alpha-cristobalite GeO2 [No. 92] was studied in DFT-r2SCAN, where its total (electronic + ionic) dielectric constant equals 5.3. In experiments on GeO2 (P42/mnm), the static permittivity is 14.5 (single crystal, in the basal plane, infrared reflectance). Within DFT-PBEsol, RbO2Cl [No. 63] is found to have a total (electronic + ionic) dielectric constant of 6.7. Within DFT-r2SCAN, Mg2Zn3Se3TeS [No. 8] is found to have a total (electronic + ionic) dielectric constant of 8.6. Within SG4, Cs2K2OAt2 [No. 139] (remark: doubtful) is found to have a total (electronic + ionic) dielectric constant of 7.5. Within DFT-r2SCAN, KS [No. 194] is found to have a total (electronic + ionic) dielectric constant of 6.2. FrCs2I3Br6 [No. 12] (keeping the FrCs2I3Cl6 lattice) was studied in DFT-PBEsol, where its total (electronic + ionic) dielectric constant equals 7.5. K3H3Br2ClI3 [No. 1] was studied in DFT-PBEsol, where its total (electronic + ionic) dielectric constant equals 6.1. Within r²SCAN+D3(BJ)-ATM, MgZn3Te4 [Pm] is found to have a total (electronic + ionic) dielectric constant of 9.4. Ba2CN2BrI [No. 8] (under an applied pressure of 1.5 GPa) was studied in DFT-r2SCAN, where its total (electronic + ionic) dielectric constant equals 8.2. Within DFT-r2SCAN, SnZn4Se5 [No. 44] (+1% (001) biaxial strain, out-of-plane dimension fixed) is found to have a total (electronic + ionic) dielectric constant of 12.1. Within DFT-PBEsol, SrCu2SiS3Se [No. 1] (-0.8% biaxial strain parallel to (001)) is found to have a total (electronic + ionic) dielectric constant of 12.7. KRhS2 [P-3m1] was studied in DFT-r2SCAN, where its total (electronic + ionic) dielectric constant equals 10.5. Within DFT-r2SCAN, Cs3RbTlBr5 [P1] is found to have a total (electronic + ionic) dielectric constant of 7.8. Within DFT-PBEsol, Ag2CdSiS4 [No. 31] (-2.4% biaxial strain parallel to (010)) (remark: doubtful) is found to have a total (electronic + ionic) dielectric constant of 9.5. LiThNS [No. 166] (keeping the LiThNSe lattice) was studied in DFT-PBEsol, where its total (electronic + ionic) dielectric constant equals 19.4. Within DFT-r2SCAN, CaCu2SiS4 [No. 121] is found to have a total (electronic + ionic) dielectric constant of 9.9. HfPbSi2O8 [No. 119] was studied in DFT-PBEsol, where its total (electronic + ionic) dielectric constant equals 12.7. Within DFT-PBEsol, ScInAl2N4 [No. 115] is found to have a total (electronic + ionic) dielectric constant of 10.7. Within r²SCAN+D3(BJ)-ATM, Ba2TlTaO6 [No. 225] is found to have a total (electronic + ionic) dielectric constant of 39.5. MgTa2O6 [Imm2] was studied in DFT-r2SCAN, where its total (electronic + ionic) dielectric constant equals 99.2. When MgTa2O6 (P42/mnm) is measured, the static permittivity is 28 (ceramic, 298 K). Within DFT-PBEsol, MgZn4O5 [R3m] (remark: doubtful) is found to have a total (electronic + ionic) dielectric constant of 9.3. BaSrV2O7 [No. 5] was studied in DFT-r2SCAN, where its total (electronic + ionic) dielectric constant equals 9.5. La2HfO5 [No. 15] was studied in DFT-PBEsol, where its total (electronic + ionic) dielectric constant equals 24.2. Within DFT-PBEsol, ScAlO3 [No. 26] is found to have a total (electronic + ionic) dielectric constant of 17.8. Within DFT-PBEsol, Ba3Sn2O7 [Cmmm] (+2% biaxial strain in the (001) plane) is found to have a total (electronic + ionic) dielectric constant of 31.0. Within r²SCAN+D3(BJ)-ATM, ZnCd2C3N6 [No. 12] (+1% biaxial strain parallel to (010)) is found to have a total (electronic + ionic) dielectric constant of 14.0. Within DFT-r2SCAN, Al3GaSi2O10 [No. 34] is found to have a total (electronic + ionic) dielectric constant of 7.7. ordered ZnS0.5Te0.5 [No. 5] was studied in DFT-r2SCAN, where its total (electronic + ionic) dielectric constant equals 10.0. Within DFT-r2SCAN, CsMg4PAs2 [P4/mmm] (-2% biaxial strain in the (100) plane) is found to have a total (electronic + ionic) dielectric constant of 11.5. Within DFT-r2SCAN, Cd2Sn2S3Se [No. 8] is found to have a total (electronic + ionic) dielectric constant of 38.0. Within DFT-r2SCAN, Ca4Po3Te [No. 221] (+3.6% biaxial strain parallel to (001)) is found to have a total (electronic + ionic) dielectric constant of 15.1. RbKMgH4 [No. 107] was studied in DFT-PBEsol, where its total (electronic + ionic) dielectric constant equals 7.7.